compound, space group, case, lab value, functional, remark, result
Ni6GeSi, "P4/mmm, no. 123", -, -, r²SCAN, -, bulk modulus 227 GPa
Pt8PTe7, "R3m, no. 160", (0001) surface, -, the study of adsorption in HSE06 (starting from r²SCAN's structures), on one of two sides that nearly tie, adsorption energy of CO by HSE06 0.02 eV; adsorption energy of H less that of CO by HSE06 -0.27 eV
Ti2Cu2GeSi, "P4/nmm, no. 129", (111) surface, -, r²SCAN, -, surface energy 1.72 J/m2
CuAl5O8, "F-43m, no. 216", -, -, r²SCAN, -, density 4.20 g/cm³; energy above competing phases 115 meV/atom; cohesive energy 6.09 eV/atom
KBa3InAs2Te2, "P2/m, no. 10", "neutral Te monovacancy (VTe), tellurium chemical potential at its upper limit", -, r²SCAN+rVV10, -, defect formation energy 4.05 eV
Ca2Bi2O7, "C2/c, no. 15", -, -, r²SCAN, -, bulk modulus 118 GPa
Mn2ScSbO6, "C2/c, no. 15", -, "Mn2ScSbO6 (R3): ordered moment = 4.62 μB (for Mn, 4 K, neutron powder diffraction)", r²SCAN+U, -, largest atomic moment 4.15 μB; magnetisation 0.00 T; lead of parallel spins over the best other order -18 meV per magnetic atom
Cu16Zn7SnGe8S32, P-4, -, -, r²SCANh, -, theoretical band gap 1.28 eV